TiNbAl6 [C2/m], Ga substituting for Al (next to 8 Al, 1 Nb and 3 Ti), 1 in 18 / GGA-PBEsol / cell parameter a 9.384 Å / b 3.812 Å / cell length c 7.627 Å / ⟨dNN⟩ (dopant site, 12-fold coordination) 2.808 Å / relative change in mean atomic volume -0.256 %
InN / GGA-PBE / cell parameter a 3.580 Å / cell length c 5.789 Å / mass density 6.657 g/cm³ / avg. NN distance rNN 2.183 Å / mean In–neighbor distance (4 nearest neighbors) 2.185 Å; vs lab value: a = 3.545, c = 5.703 Å (wurtzite, 298 K), density 6.8 g/cm³ (298 K)
cubic Co3O4, cobalt-site zinc (4-fold site), 1 out of 12 / GGA-PBEsol / cell parameter a 7.992 Å / ⟨dNN⟩ (dopant site, 4-fold coordination) 1.939 Å / relative change in mean atomic volume 0.742 %
Sr2CaTeO6 [P21/c] / GGA-PBEsol / cell parameter a 5.777 Å / b 5.861 Å / cell length c 10.02 Å / β angle of the conventional unit cell 125.0 deg; vs lab value: a = 5.804, b = 5.838, c = 8.219 Å (monoclinic double perovskite, ceramic, P2_1/n setting, powder XRD, on the paper's own axes)